Task: estimate the MACE-MPA-0 (machine-learned potential) result for ferroelectric orthorhombic HfO$_2$.
Answer: bulk modulus 208 GPa
As measured, HfO2 (PbCl2 type, Pnma) has a bulk modulus of 340 GPa.

Task: estimate the DFT (PBE) result for Co2Cu2AlGaAs2 (Pm).
Answer: minimum first-shell distance around Ga 2.390 Å and longest Ga bond length in the first coordination shell 2.891 Å

Task: estimate the PBE0@PBE result for chalcopyrite BeSiN$_2$.
Answer: theoretical E$_{gap}$ 5.5 eV

Task: estimate the SCAN result for Ba1 Ge2 O6 Pb1 (P4/mmm).
Answer: atomic volume 12 Å3/atom

Q: What does SevenNet-0 (machine-learned potential) give for PbSiGe (Cm) (remark: doubtful: it relaxed to a cell whose proportions differ from the given one's by over 8%)?
A: The bulk modulus is 43 GPa.

Q: What does DFT (PBE) give for Mg2 N2 Ni3 Pd3 (P4mm)?
A: The atomic volume is 13 Å3/atom.

Task: estimate the DFT (PBEsol) result for Bi2 In2 Ni3 (C2/m) (+4.5% biaxial strain in the (100) plane).
Answer: atomic volume 20 Å3/atom

Q: What does DFT (PBE) give for Ag1 N1 O3 (R$\bar{3}$c) (remark: without LO-TO splitting)?
A: The highest optical phonon frequency at Γ is 1278 1/cm.

Q: What does DFT (PBEsol) give for Ta1 W1 (R$\bar{3}$m) (remark: doubtful: it includes the strain energy of another functional's geometry)?
A: The ΔE vs. Cmmm order is -8.049 meV/atom.

Task: estimate the DFT (PBEsol) result for CdI2-type PdTe$_2$ (at 2 GPa).
Answer: mean density of states in a window of roughly ±0.2 eV centred on E$_F$ 0.473 states/eV per atom and average Fermi velocity 6.993 10⁵ m/s

Task: estimate the SevenNet-0 (machine-learned potential) result for In2 N5 Sc2 Y1 (Cm) (+2% biaxial strain in the (001) plane, other dimensions held).
Answer: energy relative to the unstrained structure 11.53 meV/atom and direction-averaged in-plane stress σ$_{ip}$ (positive for tension) 6.916 GPa

Q: What does MACE-MPA-0 (machine-learned potential) give for Ga6 In1 Sb7 (Imm2) (+0.75% uniaxial strain along [010])?
A: The atomic volume is 31 Å3/atom.

Task: estimate the DFT (PBE) result for Ni6 Si2 Y3 (Im$\bar{3}$m) (-1.2% uniaxial strain along [111]) (remark: doubtful).
Answer: uniaxial stress (tension positive) -2.433 GPa

Q: What does PET-MAD-S 1.6 (machine-learned potential) give for N2 Sn1 Zn1 (P$\bar{6}$m2) (-1% uniaxial strain along [1-100])?
A: The atomic volume is 13 Å3/atom.

Task: estimate the SevenNet-0+D3(BJ) (machine-learned potential) result for Al1 Ba2 O6 Ta1 (P4/mmm) (+3.6% shear strain between [100] and [001]).
Answer: energy relative to the unstrained structure 5.905 meV/atom and shearing stress 4.069 GPa

Q: What does r²SCANh give for Ag1 B2 Cu1 H8 (P3m1)?
A: The theoretical smallest direct gap is 3.668 eV.

Task: estimate the PW91 result for C3 Pb3 Si2 (Amm2) (remark: doubtful: it includes the strain energy of another functional's geometry).
Answer: heat of formation 1.0 eV per atom

Q: What does SevenNet-0 (machine-learned potential) give for C4 V1 Zr3 (Pm$\bar{3}$m)?
A: The Voigt–Reuss–Hill shear modulus is 143.7 GPa, the Hill Young's modulus E$_H$ is 360.9 GPa, the second-order elastic constant C$_{11}$ is 515.5 GPa, the second-order elastic constant C$_{12}$ is 111.5 GPa, the second-order elastic constant C$_{44}$ is 114.1 GPa and the Voigt-Reuss-Hill Poisson ratio ν$_{VRH}$ is 0.256.

Q: What does EAM (force field) give for PtCuAl3 (P-3m1) (remark: doubtful: it relaxed to a cell whose proportions differ from the given one's by over 8%)?
A: The lowest q = 0 optical phonon frequency ν$_{opt}$ (minus sign if imaginary) is 37.10 1/cm.

Task: estimate the r²SCAN+D3(BJ) result for Bi4 S3 Te3 (Cm).
Answer: theoretical E$_{gap}$ 0.6 eV
Measurements on Bi2Te1.5S1.5 (alloy, R-3m) find a band gap of 0.2 eV (ARPES at 10-80 K).

Q: What does DFT (PBEsol) give for As4 In1 N6 Sc1 (P3m1)?
A: The mean density of states in a window of roughly ±0.4 eV centred on E$_F$ is 0.153 states/eV per atom.

Task: estimate the DFT (PBE) result for Ca4 O5 Zn1 (I4/mmm) (+1.5% uniaxial strain along [001]).
Answer: average lateral strain -0.367 %

Task: estimate the DFT (PBE) result for Ba2 Bi1 Nb1 O6 (P4/mmm) (at 6 GPa) (remark: doubtful).
Answer: mean density of states in a window of roughly ±0.2 eV centred on E$_F$ 0.138 states/eV per atom

Task: estimate the DFT (PBE) result for Au1 Sn2 Zn2 (Ccc2).
Answer: a-axis lattice constant 6.067 Å, b 11.90 Å, unit cell dimension c 6.085 Å, density 8.545 g cm⁻³ and average nearest-neighbor distance 2.738 Å